| compound | space group | system | method | remark | result | expt. |
|---|---|---|---|---|---|---|
| GeSb2Se4 | - | sheet, -2% uniaxial strain in its plane, at right angles to a shortest lattice vector | r2SCAN | - | calculated band-gap energy 0.34 eV | - |
| α-stannous pyrophosphate | - | -1.5% biaxial strain in the (001) plane | PBE0@PBE | - | calculated E_g^dir 4.976 eV | - |
| rock-salt lithium chloride | - | at 3 GPa | mBJ | doubtful | harmonic mean of the directional hole effective masses 1.305 m₀ | - |
| Zn2CdSe3 | P3m1, #156 | +0.5% uniaxial strain along [11-20] | PBE | - | cell volume per atom 25.6 A^3/atom | - |
| Ni3CoSi4 | Pm, #6 | - | LDA | - | near-Fermi-level density of states (DOS, window half-width ≈ 0.2 eV) 0.293 states/eV per atom | - |
| bcc tungsten | - | - | r2SCAN+rVV10 | - | cell volume per atom 15.8 A^3/atom | volume 15.85 Å³/atom (diffraction) |
| SrNi2Ge2O8 | P-3c1 | - | PBE+U | - | net spin moment 0.00 μ_B/atom | - |
| Cd7Li | P-6m2, #187 | - | MACE-MPA-0 (machine-learned potential) | without LO-TO splitting | maximum zone-center phonon frequency (no LO-TO splitting) 288 cm⁻¹ | - |
| GeSi11 | Pmm2, #25 | +3% uniaxial strain along [010] | HSE06 | - | calculated E_g^dir 0.853 eV | - |
| Al2RhLi | Fm-3m, #225 | - | optB88-vdW | - | near-Fermi-level density of states (DOS, window half-width ≈ 0.2 eV) 0.374 states/eV per atom; Fermi velocity averaged over the Fermi surface 8.170 10⁵ m/s | - |
| titanium orthosilicate | P-42_1m, #113 | on the lattice of GeSiO4 | PBE | - | mean nearest-neighbor separation 1.792 Å; avg. NN distance at the Ti site (6 neighbors) 1.929 Å | - |
| Au2Th | P6/mmm, #191 | at 3 GPa | SevenNet-0 (machine-learned potential) | - | cell volume per atom 22.2 A^3/atom | Au2Th (P6/mmm) at ambient pressure: volume 22.06 Å³/atom (diffraction) |
| AlGaO3 | Cm, #8 | - | HSE06@PBE | - | calculated E_g^dir 5.188 eV | AlGaO3 (alloy, R-3c): band gap 6.45 eV (film, XPS energy-loss onset) |
| SrGdCuO4 | I4mm | - | MACE-MPA-0 (machine-learned potential) | - | c44 67.57 GPa | - |
| Pb2Cs2Br5I | Cmmm, #65 | - | PET-OMat-S (machine-learned potential) | - | polycrystalline shear modulus in the Voigt-Reuss-Hill approximation 6.91 GPa; Young's modulus (Voigt–Reuss–Hill average) 18.32 GPa | - |
| Ce2Sb | I4/mmm, #139 | - | MACE-MPA-0 (machine-learned potential) | - | E_form -0.74 eV/atom | - |
| W2VHfSi4 | Pmm2, #25 | on the lattice of HfTiW2Si4 | PBE | - | near-Fermi-level density of states (DOS, window half-width ≈ 0.2 eV) 0.588 states/eV per atom | - |
| SrBaOS | R3m, #160 | - | PBE | - | E_form -2.26 eV/atom | - |
| PdHf3 | P6_3/mmc, #194 | at 5 GPa | PBEsol | - | near-Fermi-level density of states (DOS, window half-width ≈ 0.2 eV) 1.059 states/eV per atom | - |
| Mo2W2S3Te5 | Pm, #6 | -0.75% uniaxial strain along [100] | r2SCAN+D3(BJ) | - | electron effective mass 0.68 m₀ | - |
| PbSiCSn | P3m1 | - | rev-vdW-DF2 | - | cell volume per atom 20.2 A^3/atom | - |
| honeycomb sodium iridate | - | +2.4% uniaxial strain along [010] | SevenNet-0 (machine-learned potential) | - | cell volume per atom 11.9 A^3/atom | - |
| TiTa3Si8 | C222, #21 | -1.2% uniaxial strain along [010] | LAK | - | near-Fermi-level density of states (DOS, window half-width ≈ 0.4 eV) 0.264 states/eV per atom; elastic strain energy 2.097 meV per atom; uniaxial stress (+ tensile, − compressive) -3.903 GPa | - |
| Zn2MgO3 | Imm2, #44 | +1.2% uniaxial strain along [001] | vdW-DF2 | - | cell volume per atom 13.0 A^3/atom | - |
| GaIn5N6 | P31m, #157 | - | PET-OMat-S (machine-learned potential) | - | polycrystalline shear modulus in the Voigt-Reuss-Hill approximation 61.26 GPa; Young's modulus (Voigt–Reuss–Hill average) 157.9 GPa; c11 212.8 GPa; c12 89.67 GPa; c13 73.01 GPa; c33 223.8 GPa | - |
| AlYIn2N4 | Cm, #8 | - | HSE06 | - | calculated E_g^dir 1.964 eV | - |
| MnRbH3 | Pm-3m, #221 | - | r2SCAN | - | calculated band-gap energy 2.34 eV | - |
| marcasite-type ruthenium diphosphide | - | +3% uniaxial strain along [100], other dimensions held | LDA | - | wavenumber of the lowest-lying optical phonon at the Brillouin zone centre (negative if imaginary) 188.1 cm⁻¹ | - |
| Zn3Cd3Mg2O8 | P3m1, #156 | - | PBE0@PBE | - | calculated band-gap energy 2.39 eV | - |
| rock-salt cadmium sulfide | Fm-3m, #225 | - | r2SCAN | - | B_0 83 GPa | CdS (hexagonal, P63mc): bulk modulus 59 GPa (polycrystal, 293 K) |
| TaTiPb2O6 | P4/mmm, #123 | -0.5% uniaxial strain along [100] | SevenNet-l3i5 (machine-learned potential) | - | cell volume per atom 13.2 A^3/atom | - |
| Ga2CaAs2 | R-3m, #166 | -1% uniaxial strain along [11-20] | PBE | - | elastic strain energy 0.766 meV per atom; uniaxial stress (+ tensile, − compressive) -0.952 GPa | - |